{"formula": "Mg4InGaSb2N8", "sg": "Pm", "xc": "DFT-PBEsol", "remark": "without LO-TO splitting", "ω_max(Γ) [cm-1]": 704}
{"formula": "orthorhombic zinc germanium nitride", "case": "-2% uniaxial deformation along [100]", "xc": "DFT-PBEsol", "remark": "without LO-TO splitting", "ω_max(Γ) [cm-1]": 767, "measured": "unstrained ZnGeN2 (Pna21): highest zone-centre phonon 785.9 cm⁻¹ (single crystal, polarized micro-Raman)"}
{"formula": "In3P2Sb", "sg": "Imm2", "xc": "DFT-PBEsol", "remark": "without LO-TO splitting", "ω_max(Γ) [cm-1]": 316, "measured": "In3P2Sb (alloy, F-43m): highest zone-centre phonon 295 cm⁻¹ (film, room-temperature Raman scattering)"}
{"formula": "NdIrSi3", "sg": "I4mm", "case": "on the lattice of NdCoSi3", "xc": "DFT-PBEsol", "remark": "without LO-TO splitting", "ω_max(Γ) [cm-1]": 470}
{"formula": "H4SnP2F2", "sg": "C2/m", "case": "-3% biaxial strain in the (001) plane", "xc": "r²SCAN+D3(BJ)", "remark": "without LO-TO splitting", "ω_max(Γ) [cm-1]": 2492}
{"formula": "YScGe2O7", "sg": "C2", "xc": "DFT-PBEsol", "remark": "without LO-TO splitting", "ω_max(Γ) [cm-1]": 879}
{"formula": "Mg2AgGaTe4", "sg": "I-42m", "case": "+4.5% uniaxial deformation along [001]", "xc": "HISS", "remark": "without LO-TO splitting", "ω_max(Γ) [cm-1]": 266}
{"formula": "In5GaP4Sb2", "sg": "C222", "case": "uniaxial [010] strain of +1%, laterally clamped", "xc": "SG4", "remark": "without LO-TO splitting", "ω_max(Γ) [cm-1]": 319}
{"formula": "Cd4ZnSe5", "sg": "I-4m2", "xc": "LC-ωPBE", "remark": "without LO-TO splitting", "ω_max(Γ) [cm-1]": 230}
{"formula": "Sn3Se4Te2", "sg": "P-3m1", "xc": "DFT (LDA)", "remark": "without LO-TO splitting", "ω_max(Γ) [cm-1]": 227}
{"formula": "Hf2ZrRh", "sg": "P4/mmm", "case": "uniaxial [110] strain of +1.6%, laterally clamped", "xc": "PET-MAD-S 1.6 (machine-learned potential)", "remark": "without LO-TO splitting", "ω_max(Γ) [cm-1]": 150}
{"formula": "InAlGe2", "sg": "P4/mmm", "xc": "DFT-PBEsol", "remark": "without LO-TO splitting", "ω_max(Γ) [cm-1]": 202}